* Sn₂SiS₃Se₃ (space group P3m1, #156), constrained to the Sn₂GeS₃Se₃ lattice: LDA calculated energy gap 0.42 eV
* NaAgF₆ (space group R3̄m, #166), under 1.5 GPa: LDA (VWN) calculated energy gap 1.33 eV
* A15 Ta₃Au (space group Pm3̄n, #223), -0.5% (001) biaxial strain: HSE06 calculated energy gap 0.00 eV; vs experiment: unstrained Ta3Au (A15, Pm-3n): band gap = 0 eV (a metal, no gap)
* Zn₅OSe₄ (space group I4̄m2, #119): r2SCAN calculated energy gap 1.46 eV
* K₂NaTiOF₅ (space group I4mm, #107): HSE06 calculated energy gap 6.14 eV
* Cs2PbCl2At2 (space group I4/mmm): HSE06 calculated energy gap 3.07 eV
* MgCd₃Hg₂S₆ (space group P3m1, #156): r2SCAN calculated energy gap 0.79 eV
* Ca₆ZrSe₈ (space group Fm3̄m, #225), under 2 GPa: HSE06 calculated energy gap 2.47 eV
* Al₅C₃N (space group P6₃mc, #186), +2% (0001) biaxial strain: HSE06 calculated energy gap 1.75 eV; vs experiment: unstrained Al5C3N (alloy, P63/mmc): band gap = 2.2 eV
* Sr₂NF (space group R3̄m, #166), constrained to the Ba₂NF lattice: HSE06 calculated energy gap 1.99 eV
* Pd₃Ge₂ (space group P3̄m1, #164): r2SCAN calculated energy gap 0.00 eV
* ScZrCu₂ (space group P4mm, #99): r2SCAN calculated energy gap 0.00 eV
* Li₇TaO₆ (space group R3, #146), uniaxial strain ε = +1.2% along [0001]: r2SCAN50+SOC calculated energy gap 9.46 eV
* LuVO₄ (space group P2/c, #13): PBEsol calculated energy gap 1.78 eV; vs experiment: LuVO4 (I41/amd): band gap = 3.8 eV (single crystal)
* Li2GeMoN4 (space group I-4): LDA calculated energy gap 1.62 eV
* ordered In₀.₇₅Ga₀.₂₅Se (space group R3m, #160), uniaxial strain ε = +0.8% along [112̄0]: HSE06+D3(BJ) calculated energy gap 1.04 eV